## MgAl2O4 (Cmcm), Mo substituting for Al, 1 in 12
Hartree-Fock results
theoretical largest gap near EF: 13.77 eV
theoretical ε(lowest unoccupied) − ε(highest occupied): 13.77 eV

## orthorhombic Ga2Al4AsSb5 (Pmm2), Pb dopant on a Ga site, 1 of 8 replaced
DFT (PBEsol) results
theoretical largest gap near EF: 0.228 eV
theoretical ε(lowest unoccupied) − ε(highest occupied): 0.000 eV

## tetragonal CsK2PdF5 (P4/mbm), neutral K-on-Cs antisite, simulation box of 36 atoms
optB88-vdW results
remark: doubtful
theoretical largest gap near EF: 2.297 eV

## monoclinic KCu2NbSe4 (Pm), Ni dopant on a Cu site (site 2 of 2), 1 of 8 replaced
hybrid DFT (HSE06) results
theoretical largest gap near EF: 2.365 eV
theoretical ε(lowest unoccupied) − ε(highest occupied): 2.365 eV
net spin magnetisation per cell: 1 Bohr magnetons
max. atomic spin moment ms: 0.967 Bohr magnetons

## monoclinic KNbP2O8 (C2/c)
HSE12 results
theoretical largest gap near EF: 4.929 eV
theoretical ε(lowest unoccupied) − ε(highest occupied): 4.929 eV

## monoclinic SrTeO3 (P21/c)
hybrid DFT (HSE06) results
theoretical largest gap near EF: 5.101 eV
theoretical ε(lowest unoccupied) − ε(highest occupied): 5.101 eV

## In2Ga4P5Sb (Cm)
WC results
theoretical largest gap near EF: 0.416 eV
theoretical ε(lowest unoccupied) − ε(highest occupied): 0.416 eV

## tetragonal BaHfN2 (P4/nmm)
hybrid DFT (HSE06) results
theoretical largest gap near EF: 2.285 eV
theoretical ε(lowest unoccupied) − ε(highest occupied): 2.285 eV
experiment: band gap 2.17 eV (polycrystal, optical absorption edge)

## orthorhombic Ag3AsS4 (Pmn21), Bi dopant on an As site, 1 of 4 replaced
TASK results
theoretical largest gap near EF: 1.243 eV
theoretical ε(lowest unoccupied) − ε(highest occupied): 0.380 eV

## monoclinic Y2ZrO5 (C2/c), neutral missing Zr atom, simulation box of 32 atoms
hybrid DFT (HSE06) results
remark: doubtful: the cell, or its vacuum, may be too small for this result
theoretical largest gap near EF: 3.176 eV
theoretical ε(lowest unoccupied) − ε(highest occupied): 1.884 eV
net spin magnetisation per cell: 2 Bohr magnetons
max. atomic spin moment ms: 0.792 Bohr magnetons

## AgCu2PSe4 (I-42m), Mn substituting for Cu, 1 in 8
CAM-B3LYP results
remark: doubtful: the moment doesn't fit the electron count, so bands are partly filled on this k-mesh
theoretical largest gap near EF: 1.995 eV
theoretical ε(lowest unoccupied) − ε(highest occupied): 0.000 eV
net spin magnetisation per cell: 4.25 Bohr magnetons
max. atomic spin moment ms: 4.364 Bohr magnetons

## rhombohedral ScZn2SbO6 (R3), Sn dopant on a Sb site, 1 of 4 replaced
hybrid DFT (HSE06) results
theoretical largest gap near EF: 4.322 eV
theoretical ε(lowest unoccupied) − ε(highest occupied): 0.000 eV

## beta-Si3N4 (P63/m), Pb dopant on a Si site, 8.33% Pb-doped
DFT (PBEsol) results
theoretical largest gap near EF: 2.512 eV
theoretical ε(lowest unoccupied) − ε(highest occupied): 2.512 eV
experiment: undoped Si3N4 (amorphous): band gap 5.0 eV (approximate value)

## KAgCdS2 (P2/c)
r2SCAN+SOC results
theoretical largest gap near EF: 2.295 eV
theoretical ε(lowest unoccupied) − ε(highest occupied): 2.295 eV
experiment: KAgCdS2 (alloy, P-3m1): band gap 1.92 eV (diffuse reflectance)

## orthorhombic Mg2HgS3 (Fdd2)
hybrid DFT (HSE06) results
theoretical largest gap near EF: 2.754 eV
theoretical ε(lowest unoccupied) − ε(highest occupied): 2.754 eV

## RbKAuSb (P21/m), neutral Rb vacancy, 32-atom cell
DSH results
theoretical largest gap near EF: 1.254 eV
net spin magnetisation per cell: 1 Bohr magnetons
max. atomic spin moment ms: 0.215 Bohr magnetons

## ZrGeO4 (I41/a)
HISS+SOC results
theoretical largest gap near EF: 6.898 eV
theoretical ε(lowest unoccupied) − ε(highest occupied): 6.898 eV

## orthorhombic GeCu2O4 (Fddd)
MN12-SX results
remark: not the ground state
theoretical largest gap near EF: 2.830 eV
theoretical ε(lowest unoccupied) − ε(highest occupied): 2.830 eV
max. atomic spin moment ms: 0.749 Bohr magnetons
experiment: GeCu2O4 (I41/amd): ordered moment 0.89 μB (for Cu, 2 K, neutron powder diffraction)

## triclinic CdHgC4N4S4 (P1)
SOGGA results
theoretical largest gap near EF: 2.505 eV
theoretical ε(lowest unoccupied) − ε(highest occupied): 2.505 eV
experiment: CdHgC4N4S4 (I-4): band gap 3.27 eV

## zincblende HgS, Te dopant on a Hg site, 1 of 16 replaced
HISS results
remark: doubtful
theoretical largest gap near EF: 0.840 eV
experiment: HgS (F-43m): optical gap 0.54 eV (film, absorption edge from transmission and reflection)

## X2 phase Y2SiO5
DD-RSH-CAM results
theoretical largest gap near EF: 8.129 eV
theoretical ε(lowest unoccupied) − ε(highest occupied): 8.129 eV
experiment: optical gap 6.69 eV (8 K)

## MgInAlO4 (Cm), neutral O vacancy (next to 1 Al, 1 In and 2 Mg), 28-atom cell
rev-vdW-DF2 results
theoretical largest gap near EF: 1.682 eV
theoretical ε(lowest unoccupied) − ε(highest occupied): 1.682 eV

## rhombohedral CsTlBr2 (R-3m), neutral Tl interstitial, simulation box of 28 atoms
TM results
theoretical largest gap near EF: 2.314 eV
theoretical ε(lowest unoccupied) − ε(highest occupied): 0.387 eV

## orthorhombic AgC6F5 (Cmcm), B dopant on a C site (site 1 of 4), 8.33% B-doped
ωB97X results
remark: doubtful
theoretical largest gap near EF: 5.885 eV